Computed values

Calculations on PdZnAl4 (R-3m) with PET-MAD-S 1.6 (machine-learned potential) yield an elastic constant C44 of 51.44 GPa, a Poisson's ratio (Hill average) of 0.271, a longitudinal speed of sound in a polycrystal of 6.048 km/s, a transverse speed of sound in a polycrystal of 3.391 km/s and an elastic Debye temperature of 434.6 K.
Calculations on a substitutional Bi impurity at the Pt site in trigonal TiPtSe$_2$Te$_2$ (P$\bar{3}$m1, no. 164) (1 out of 4) with rev-vdW-DF2 yield a density of states within about 0.4 eV of the Fermi level of 0.632 states/eV per atom, a net spin moment of the cell of 0.002 μB and a largest spin moment on one atom of 0.001 μB.
With GGA-PBE, we obtain for Pb substituting for Bi in rhombohedral BiFeO3 (R3c) (1 in 6) a net spin moment of the cell of 1.002 μB and a largest spin moment on one atom of 3.697 μB.
Measurements on bulk SnS2 (CdI2 type (C6), P-3m1) find a smallest direct gap of 2.88 eV (direct transition, optical absorption). With PBE0@PBE, we obtain for a nanosheet of 2H-SnS$_2$ (3-layer stack) a calculated smallest direct gap of 3.077 eV.
Calculations on CdNiSe2 (R3m) with PET-OMat-S (machine-learned potential) yield a shear modulus (Hill average) of 8.28 GPa, a Young's modulus (Hill average) of 23.66 GPa, an elastic constant C11 of 73.06 GPa, an elastic constant C12 of 48.27 GPa, an elastic constant C13 of 43.96 GPa and an elastic constant C33 of 81.49 GPa.
Calculations on a substitutional S impurity at the Se site (next to 3 Sb) in monoclinic BiSbSe$_2$Br$_2$ (P2$_1$/m, no. 11) (1 out of 8) with PBE+D3(BJ) yield a lattice constant a of 8.216 Å, a lattice constant b of 4.044 Å, a lattice constant c of 10.29 Å, a mean distance from the doped site to its 3 nearest neighbours of 2.625 Å and a change in volume per atom of -0.878 %.
Calculations on the neutral N vacancy in tetragonal ordered Sc$_{0.5}$In$_{0.5}$N (I4$_1$/amd, no. 141) (periodic cell with 32 atoms) with GGA-PBEsol yield a mean outward shift of the defect site's first shell of neighbours of -0.009 Å and a largest shift of a host atom of 0.209 Å.
With r²SCAN, we obtain for TiGeO4 (Pmn21) a calculated band gap of 2.1 eV.
With AM05, we obtain for monoclinic Mo$_2$Pt$_4$NiSi$_5$ (Pm, no. 6) a density of states within about 0.4 eV of the Fermi level of 0.465 states/eV per atom.
With GFN1-xTB (tight binding), we obtain for SnGe (P63mc) a shear modulus (Hill average) of 24.03 GPa, a Young's modulus (Hill average) of 64.18 GPa, an elastic constant C11 of 98.39 GPa, an elastic constant C12 of 48.70 GPa, an elastic constant C13 of 44.62 GPa and an elastic constant C33 of 112.4 GPa.
Calculations on a substitutional S impurity at the P site in trigonal TiPI (P3m1, no. 156) (1 out of 9) with optB88-vdW yield a net spin moment of the cell of 0.989 μB and a largest spin moment on one atom of 0.163 μB.
With GGA-PBEsol, we obtain for tetragonal ordered Mg$_{0.5}$Cd$_{0.5}$F$_2$ (P4/mmm, no. 123) a mean electronic relative permittivity of 2.501, a long-wavelength refractive index (mean over directions) of 1.581 and a birefringence (extraordinary less ordinary index) of 0.010.
Experimentally, CoSi2 (Fm-3m) has a volume of 12.87 Å³/atom (diffraction). With RPBE, we obtain for CaF2-type CoSi$_2$ a volume of 13 Å³/atom.
Calculations on Te substituting for S in Ta4SeS (P4mm) (1 in 4) with optB88-vdW (remark: doubtful: it includes the strain energy of another functional's geometry) yield a substitution energy of 1.7 eV.
Calculations on a (001)-oriented film of ZrO$_2$ (~14 Å thick, outermost O replaced by S) with vdW-DF-cx yield an electron affinity of 4.6 eV.
With GGA-PBE, we obtain for a substitutional P impurity at the Se site (next to 3 Sb) in a sheet of InSbSe$_3$ (4.76% P doping) (remark: doubtful) a net spin moment of the cell of 0.081 μB and a largest spin moment on one atom of 0.007 μB.